Simulation summary

With r2SCAN+D4, we obtain for La6C2As5H6 in No. 166 an enthalpy of formation of -1.06 eV/atom.

Calculations on RbSr3AsI4 in No. 11 with r2SCAN yield an enthalpy of formation of -1.78 eV/atom.

With r2SCAN, we obtain for ZrAl2 in No. 191 an enthalpy of formation of -0.49 eV/atom. When ZrAl2 (C14 Laves, MgZn2 type (hP12), P63/mmc) is measured, the formation enthalpy is -168.9 kJ/mol (298 K, solution calorimetry in liquid Al).

Calculations on BeHf4Zr2Cl12 in P-1 with r2SCAN+rVV10 yield an enthalpy of formation of -1.87 eV/atom.

Calculations on Mo6ZnP in Pm-3 with r2SCAN yield an enthalpy of formation of -0.14 eV/atom.

With r2SCAN+rVV10, we obtain for HgCd4Te5 in R3m an enthalpy of formation of -0.44 eV/atom.

Calculations on HfIrZn in No. 63 with r2SCAN yield an enthalpy of formation of -0.82 eV/atom.

Calculations on grossular (Ca3Al2Si3O12) with HSE06 yield an enthalpy of formation of -3.15 eV/atom. When it is measured, the formation enthalpy is -6640 kJ/mol, or -3.4409 eV/atom (grossular, 298.15 K).

With r2SCAN, we obtain for CaMo2As2 in P-6m2 an enthalpy of formation of -0.60 eV/atom.

With r2SCAN+rVV10, we obtain for BaAc5Sb2Te4 in P4/mmm an enthalpy of formation of -1.76 eV/atom.

Calculations on Ag4PbMg7Ga4Se16 in No. 1 with HSEsol yield an enthalpy of formation of -0.88 eV/atom.

Calculations on Y3Ni in No. 63 (no spin) with r2SCAN yield an enthalpy of formation of -0.16 eV/atom.

With r2SCAN, we obtain for Ca4SnGe in P21/m an enthalpy of formation of -0.74 eV/atom.

With r2SCAN+rVV10, we obtain for Cu4SeS3 in No. 99 an enthalpy of formation of -0.12 eV/atom.

Calculations on CaNi4Al in No. 65 with PBEsol yield an enthalpy of formation of -0.33 eV/atom.

Calculations on Sn8W8O33 in No. 1 with r2SCAN+U yield an enthalpy of formation of -1.96 eV/atom.

With r2SCAN, we obtain for CaNdIn2As3 in P3m1 an enthalpy of formation of -1.03 eV/atom.

Calculations on Zr2CdB3 in No. 164 with r2SCAN yield an enthalpy of formation of -0.82 eV/atom.

Calculations on PdAuRe2N4 in Pm with r2SCAN yield an enthalpy of formation of 0.09 eV/atom.

With r2SCAN, we obtain for TaNbIr5Zn2 in C2/m an enthalpy of formation of -0.52 eV/atom.

With PBEsol, we obtain for Ta4W18SbP in No. 99 an enthalpy of formation of -0.05 eV/atom.

Calculations on RbCaAu2As2 in No. 187 with r2SCAN yield an enthalpy of formation of -0.73 eV/atom.

Calculations on Y7Cu16TaO32 in No. 3 with r2SCAN+U yield an enthalpy of formation of -1.93 eV/atom.

With r2SCAN+U, we obtain for NiTeO3 in No. 148 an enthalpy of formation of -1.21 eV/atom.